Q: What does HSE06 hybrid DFT give for Bi3V2Br4 (P-1)?
A: The calculated band gap is 1.05 eV.

In experiments on ZnO (P63mc), the band gap is 3.44 eV (0 K, direct).
Q: What does HSE06 hybrid DFT give for ZnO (zinc oxide) (#173)?
A: The calculated band gap is 2.54 eV.

Task: estimate the HSE06 hybrid DFT result for Mg2O4Zr (#12).
Answer: calculated band gap 5.57 eV

Task: estimate the r²SCANh result for Cu12Hg5BeSn6Se18S6 (P1).
Answer: calculated band gap 0.48 eV

Task: estimate the HSEsol result for Ba7K8Nb8S32Sn (#6).
Answer: calculated band gap 2.86 eV

Q: What does HSE06 hybrid DFT give for CaNO4SiTa (#15)?
A: The calculated band gap is 2.95 eV.

Q: What does HSE06 hybrid DFT give for ClCu7LiMo3O20 (#1)?
A: The calculated band gap is 2.82 eV.

Q: What does r2SCAN meta-GGA give for CsFN15Si6Ta6 (#174)?
A: The calculated band gap is 0.00 eV.

Q: What does r²SCAN+rVV10 give for As4Cs2In2K2Mg (#57)?
A: The calculated band gap is 1.34 eV.

Task: estimate the r2SCAN meta-GGA result for Al10Ba6In2O25 (#5).
Answer: calculated band gap 3.96 eV

Q: What does GW (G₀W₀@r²SCAN) give for InBF4 (indium(I) tetrafluoroborate) (#62)?
A: The calculated band gap is 7.61 eV.

Task: estimate the TASK result for BCPSi (#160).
Answer: calculated band gap 1.14 eV

Task: estimate the r2SCAN meta-GGA result for Ca2H6Rh (#225).
Answer: calculated band gap 0.00 eV

Q: What does DD-r²SCANH with spin-orbit coupling give for AlIn3S6 (#146)?
A: The calculated band gap is 2.23 eV.

Experiment gives CaSb2Zn2 (P-3m1) a band gap of 0.26 eV (polycrystal, thermal gap from the Seebeck maximum).
Task: estimate the HSEsol result for CaSb2Zn2 (#164).
Answer: calculated band gap 0.45 eV

Experimentally, MgGeO3 (Pbca) has an optical gap of 5.68 eV (polycrystal, 295 K, diffuse reflectance).
Q: What does HSE06 hybrid DFT give for ilmenite-type magnesium metagermanate (#148)?
A: The calculated band gap is 5.97 eV.